First-principles data

La3CrAlS7 (P63), Se substituting for S (site 1 of 3), 1 in 14 by r2SCAN -> lattice constant a 10.29 Å, c-axis lattice parameter 6.084 Å, mean nearest-neighbor distance dNN of the dopant site 2.315 Å, volumetric strain based on volume per atom 1.279 %
Pt2Nb (Immm, orthorhombic), substitutional Cd on the Nb site (Cd_Nb), 1/9 substitution by r2SCAN -> lattice constant a 2.835 Å, cell length b 3.941 Å, c-axis lattice parameter 8.548 Å, mean dopant-site bond length (CN = 12) 2.844 Å, volumetric strain based on volume per atom 0.602 %
CdTlRbSe2 (C2/m, monoclinic), substitutional P on the Se site (P_Se) (3-fold site), 1/12 substitution by r2SCAN -> lattice constant a 17.77 Å, cell length b 4.451 Å, c-axis lattice parameter 9.875 Å, mean dopant-site bond length (CN = 3) 2.639 Å, volumetric strain based on volume per atom -0.986 %
RuTiGe (Pnma, orthorhombic), substitutional As on the Ge site (As_Ge), 1/8 substitution by r2SCAN -> lattice constant a 6.144 Å, cell length b 3.990 Å, c-axis lattice parameter 7.377 Å, mean dopant-site bond length (CN = 9) 2.606 Å, volumetric strain based on volume per atom -0.137 %
Sn4Pb2S3Se3 (P2/m, monoclinic) by r2SCAN -> lattice constant a 7.306 Å, cell length b 4.224 Å, c-axis lattice parameter 10.35 Å, crystallographic density Dx 6.356 g/cm3, ⟨dNN⟩ 2.956 Å, conventional unit cell angle β 90.04 degrees
TiOBr (Pmmn) by r2SCAN+D3(BJ) -> lattice constant a 3.370 Å, cell length b 4.053 Å, c-axis lattice parameter 7.888 Å [measured: a = 3.485 Å (short in-plane axis, on the paper's own axes)]
Pb4Sn4S7Se (Pm), Sb substituting for Sn (site 1 of 4), 1 in 8 by PBEsol -> lattice constant a 8.281 Å, cell length b 4.134 Å, c-axis lattice parameter 11.68 Å, mean dopant-site bond length (CN = 6) 2.815 Å, volumetric strain based on volume per atom 0.045 %
Rb2SiS3 (C2/m), Ge substituting for Si, 1 in 6 by HSE06 -> lattice constant a 13.53 Å, cell length b 6.934 Å, c-axis lattice parameter 9.761 Å, mean dopant-site bond length (CN = 4) 2.223 Å, volumetric strain based on volume per atom 0.660 %